DFT results

crystal, symmetry, case, lab value, theory, result
Mn3Ni4Ge4, Immm, -, -, DFT (PBE), highest spin magnetic moment among all atomic sites 3.500 μ_B
wurtzite ZnTe, P63mc, -, "ZnTe (P63mc): band gap 2.3 eV (nanostructure, micro-photoluminescence of single nanowires at room temperature)", PBE0, calculated Eg 2.7 eV
Hf2WTiO8, Pm, (001) plane strained biaxially by -1.6%, -, revPBE, density of states within about 0.4 eV of the Fermi energy 0.325 states/eV per atom; spin polarization near EF 30.73 %; highest spin magnetic moment among all atomic sites 0.374 μ_B
ZrPtS4, P2/m, -, -, r2SCAN meta-GGA, calculated min. direct gap 1.069 eV
MoSTe, R3m, pressurized to 4 GPa, -, PBE+D3(BJ), volume 19 Å³ per atom
LaYSc2O6, P-3m1, -, -, DFT-LDA, conduction-band effective mass 0.92 mₑ
BiAsSe2Te, R3m, with the lattice vectors of BiSbSe2Te, -, PBE+D3(BJ), frequency of the lowest Γ-point optical mode (negative values denote imaginary frequencies) 12.59 cm⁻¹
In3Ga4P7, R3m, -, -, DFT-LDA, conduction-band effective mass 0.08 mₑ